{"compound": "VZrPt2S8", "space_group": "P3m1", "system": "at 1.5 gigapascals", "method": "r2SCAN+D3(BJ)", "cell length a [angstrom]": 3.518, "c lattice constant [angstrom]": 20.79, "calculated density [g/cm^3]": 5.876, "mean nearest-neighbour (NN) spacing [angstrom]": 2.422, "shortest bond length from V to its first coordination sphere [angstrom]": 2.405, "distance from vanadium to the furthest atom in its first coordination sphere [angstrom]": 2.418}
{"compound": "NiPt3S4", "space_group": "Fmmm", "method": "r2SCAN", "cell length a [angstrom]": 6.794, "lattice parameter b [angstrom]": 6.984, "c lattice constant [angstrom]": 12.09, "calculated density [g/cm^3]": 8.937, "mean nearest-neighbour (NN) spacing [angstrom]": 2.255}
{"compound": "CdPb2ZnO4", "space_group": "Imm2", "system": "at 7.5 GPa", "method": "r2SCAN", "cell length a [angstrom]": 5.651, "lattice parameter b [angstrom]": 5.748, "c lattice constant [angstrom]": 7.504, "calculated density [g/cm^3]": 8.940, "mean nearest-neighbour (NN) spacing [angstrom]": 2.107, "shortest bond length from Pb to its first coordination sphere [angstrom]": 2.303}
{"compound": "LaFeSe3", "space_group": "Pnma", "system": "no spin", "method": "r2SCAN", "cell length a [angstrom]": 7.156, "lattice parameter b [angstrom]": 9.383, "c lattice constant [angstrom]": 6.468, "calculated density [g/cm^3]": 6.601, "mean nearest-neighbour (NN) spacing [angstrom]": 2.580}
{"compound": "PdF2", "space_group": "Pa-3", "method": "PBEsol", "cell length a [angstrom]": 5.270, "calculated density [g/cm^3]": 6.555, "mean nearest-neighbour (NN) spacing [angstrom]": 2.152, "experimental value": "a = 5.322 Å (high-pressure cubic); PdF2 (phase not stated): density 5.8 g/cm³ (293 K)"}
{"compound": "C4H2N2Te4", "space_group": "P2_1/c", "system": "at 4.5 gigapascals", "method": "rVV10", "cell length a [angstrom]": 4.635, "lattice parameter b [angstrom]": 12.37, "c lattice constant [angstrom]": 6.920, "calculated density [g/cm^3]": 5.115, "mean nearest-neighbour (NN) spacing [angstrom]": 1.508, "average first-shell bond length around the Te site [angstrom]": 2.122}
{"compound": "Ag5PO4F2", "space_group": "Amm2", "system": "-1.5% axial strain in the [100] direction", "method": "HSE06", "cell length a [angstrom]": 6.707, "lattice parameter b [angstrom]": 9.256, "c lattice constant [angstrom]": 5.624, "calculated density [g/cm^3]": 6.395, "mean nearest-neighbour (NN) spacing [angstrom]": 1.990, "shortest bond length from F to its first coordination sphere [angstrom]": 2.320}
{"compound": "Zn2SiO4-II", "method": "HSE06", "cell length a [angstrom]": 7.045, "c lattice constant [angstrom]": 6.479, "calculated density [g/cm^3]": 4.604, "mean nearest-neighbour (NN) spacing [angstrom]": 1.733, "shortest bond length from Zn to its first coordination sphere [angstrom]": 1.974, "distance from zinc to the furthest atom in its first coordination sphere [angstrom]": 1.977, "experimental value": "a = 7.007, c = 6.464 Å (diffraction structure refinement); Zn2SiO4 (willemite, R-3): density 4.17 g/cm³ (X-ray density from cell)"}